| Formula | Space group | System | Method | Remark | Result | expt. |
|---|---|---|---|---|---|---|
| anti-Ruddlesden-Popper Ca$_4$P$_2$O | - | on the lattice of Ca4As2O | r2SCAN meta-GGA | - | C$_{33}$ 105.7 GPa; C$_{44}$ 41.34 GPa; Voigt-Reuss-Hill Poisson ratio ν$_{VRH}$ 0.186; longitudinal wave speed c$_L$ in a polycrystal 6.771 km s⁻¹; v$_t$ (polycrystal) 4.207 km s⁻¹; elastic Debye temperature θ$_D$ 487.3 K | - |
| trigonal GeSi$_4$C$_5$ | P3m1, No. 156 | on the lattice of SnSi4C5 | GFN1-xTB (tight binding) | - | C$_{33}$ 410.8 GPa; C$_{44}$ 109.5 GPa | - |
| rhombohedral WLiO$_3$ | R$\bar{3}$c, No. 167 | on the lattice of LiOsO3 | DFT (PBEsol) | - | C$_{33}$ 274.6 GPa; C$_{44}$ 113.2 GPa | - |
| trigonal AlGaN$_2$ | P3m1, No. 156 | - | DFT (PBEsol) | - | C$_{33}$ 383.3 GPa; C$_{44}$ 97.57 GPa; Voigt-Reuss-Hill Poisson ratio ν$_{VRH}$ 0.258; Vickers hardness predicted by an empirical model 17.06 GPa; longitudinal wave speed c$_L$ in a polycrystal 8.552 km s⁻¹; v$_t$ (polycrystal) 4.881 km s⁻¹ | - |
| tetragonal AlGa$_2$P$_3$ | I$\bar{4}$m2, No. 119 | on the lattice of Ga2AlAs3 | DFT (PBEsol) | - | C$_{33}$ 93.80 GPa; C$_{44}$ 53.94 GPa | - |
| InSbSe2Te | R3m | - | PBE+D3(BJ) | - | C$_{33}$ 39.26 GPa; C$_{44}$ 8.90 GPa; Voigt-Reuss-Hill Poisson ratio ν$_{VRH}$ 0.335 | - |
| rutile niobium dioxide | - | - | DFT (PBE) | - | C$_{33}$ 334.2 GPa; C$_{44}$ 93.67 GPa; Voigt-Reuss-Hill Poisson ratio ν$_{VRH}$ 0.316; longitudinal wave speed c$_L$ in a polycrystal 7.972 km s⁻¹; v$_t$ (polycrystal) 4.136 km s⁻¹; elastic Debye temperature θ$_D$ 601.8 K | NbO2 (low-temperature phase (distorted rutile), I41/a): Debye temperature 596 K (from elastic constants); NbO2 (tetragonal, I41/a): Poisson's ratio 0.318 (298 K, Hill average from single-crystal constants, ultrasonic pulse), longitudinal speed of sound 7.877 km/s (298 K, Hill average from single-crystal constants, ultrasonic pulse), transverse speed of sound 4.069 km/s (298 K, Hill average from single-crystal constants, ultrasonic pulse) |
| rutile hafnium oxide | - | - | DFT (PBEsol) | - | C$_{33}$ 482.1 GPa; C$_{44}$ 105.4 GPa | - |
| hexagonal MoTiS$_4$ | P$\bar{6}$m2, No. 187 | - | GFN1-xTB (tight binding) | doubtful: it relaxed to a cell whose proportions differ from the given one's by over 8% | C$_{33}$ 81.55 GPa; C$_{44}$ 3.42 GPa | - |
| α-germanium telluride | - | - | DFT (PBEsol) | - | C$_{33}$ 58.58 GPa; C$_{44}$ 43.08 GPa | - |
| rhombohedral Al$_5$ScN$_6$ | R3, No. 146 | - | DFT (PBE) | - | C$_{33}$ 252.4 GPa; C$_{44}$ 104.3 GPa; Voigt-Reuss-Hill Poisson ratio ν$_{VRH}$ 0.271; longitudinal wave speed c$_L$ in a polycrystal 9.719 km s⁻¹; v$_t$ (polycrystal) 5.447 km s⁻¹; elastic Debye temperature θ$_D$ 806.7 K | - |
| LaAgO2 | R-3m | - | optB88-vdW | - | C$_{33}$ 185.7 GPa; C$_{44}$ 7.60 GPa; Voigt-Reuss-Hill Poisson ratio ν$_{VRH}$ 0.389 | - |
| trigonal GaInP$_2$ | P3m1, No. 156 | - | DFT (PBE) | - | C$_{33}$ 146.2 GPa; C$_{44}$ 31.61 GPa; Voigt-Reuss-Hill Poisson ratio ν$_{VRH}$ 0.257; Vickers hardness predicted by an empirical model 5.722 GPa; longitudinal wave speed c$_L$ in a polycrystal 5.168 km s⁻¹; v$_t$ (polycrystal) 2.957 km s⁻¹ | - |
| trigonal In$_2$SeS | P$\bar{3}$m1, No. 164 | - | PBE+D3(BJ) | - | C$_{33}$ 37.47 GPa; C$_{44}$ 9.39 GPa; Voigt-Reuss-Hill Poisson ratio ν$_{VRH}$ 0.274 | - |
| wurtzite aluminum antimonide | - | - | DFT-LDA | - | C$_{33}$ 116.8 GPa; C$_{44}$ 23.70 GPa | - |
| tetragonal AuLi$_3$I$_4$ | I4/mmm, No. 139 | - | DFT (PBE) | - | C$_{33}$ 32.91 GPa; C$_{44}$ 10.96 GPa; Voigt-Reuss-Hill Poisson ratio ν$_{VRH}$ 0.298; longitudinal wave speed c$_L$ in a polycrystal 2.756 km s⁻¹; v$_t$ (polycrystal) 1.478 km s⁻¹; elastic Debye temperature θ$_D$ 161.1 K | - |
| trigonal PdRb$_2$C$_2$ | P$\bar{3}$m1, No. 164 | - | DFT (PBEsol) | - | C$_{33}$ 253.0 GPa; C$_{44}$ 4.97 GPa; Voigt-Reuss-Hill Poisson ratio ν$_{VRH}$ 0.314 | - |
| anatase-type SnO2 | I41/amd | - | DFT (PBEsol) | - | C$_{33}$ 201.5 GPa; C$_{44}$ 37.61 GPa; Voigt-Reuss-Hill Poisson ratio ν$_{VRH}$ 0.352; longitudinal wave speed c$_L$ in a polycrystal 6.037 km s⁻¹; v$_t$ (polycrystal) 2.889 km s⁻¹; elastic Debye temperature θ$_D$ 404.5 K | SnO2 (P42/mnm): Poisson's ratio 0.29 (single crystal, Voigt-Reuss-Hill average of ultrasonic elastic constants), Debye temperature 555 K (single crystal, from elastic constants, from ultrasonic elastic constants); SnO2 (rutile, P42/mnm): longitudinal speed of sound 7.02 km/s, transverse speed of sound 3.84 km/s |
| trigonal Ga$_2$AlN$_3$ | P$\bar{3}$m1, No. 164 | on the lattice of AlSc2N3 | r2SCAN meta-GGA | - | C$_{33}$ 419.6 GPa; C$_{44}$ 76.79 GPa; Voigt-Reuss-Hill Poisson ratio ν$_{VRH}$ 0.228; longitudinal wave speed c$_L$ in a polycrystal 6.614 km s⁻¹; v$_t$ (polycrystal) 3.926 km s⁻¹; elastic Debye temperature θ$_D$ 593.3 K | - |
| Li7BiO6 | R3 | - | DFT (PBEsol) | - | C$_{33}$ 151.0 GPa; C$_{44}$ 61.25 GPa; Voigt-Reuss-Hill Poisson ratio ν$_{VRH}$ 0.245; longitudinal wave speed c$_L$ in a polycrystal 5.965 km s⁻¹; v$_t$ (polycrystal) 3.467 km s⁻¹; elastic Debye temperature θ$_D$ 534.9 K | - |
| Pb3SSeTe | P3m1 | - | DFT-LDA | - | C$_{33}$ 81.90 GPa; C$_{44}$ 53.43 GPa; Voigt-Reuss-Hill Poisson ratio ν$_{VRH}$ 0.269; longitudinal wave speed c$_L$ in a polycrystal 3.506 km s⁻¹; v$_t$ (polycrystal) 1.971 km s⁻¹; elastic Debye temperature θ$_D$ 213.4 K | - |
| trigonal Al$_3$Sb$_2$As | P3m1, No. 156 | - | DFT (PBE) | - | C$_{33}$ 108.8 GPa; C$_{44}$ 27.78 GPa; Voigt-Reuss-Hill Poisson ratio ν$_{VRH}$ 0.256; Vickers hardness predicted by an empirical model 4.721 GPa; longitudinal wave speed c$_L$ in a polycrystal 4.910 km s⁻¹; v$_t$ (polycrystal) 2.813 km s⁻¹ | - |
| tetragonal Mg$_3$Sn$_2$As$_2$O$_2$ | I4/mmm, No. 139 | - | WC | - | C$_{33}$ 84.22 GPa; C$_{44}$ 29.91 GPa | - |
| Cu2InAlO4 | P-3m1 | - | r²SCAN+D3(BJ) | - | C$_{33}$ 479.3 GPa; C$_{44}$ 26.17 GPa; Voigt-Reuss-Hill Poisson ratio ν$_{VRH}$ 0.353; longitudinal wave speed c$_L$ in a polycrystal 6.234 km s⁻¹; v$_t$ (polycrystal) 2.970 km s⁻¹; elastic Debye temperature θ$_D$ 439.1 K | - |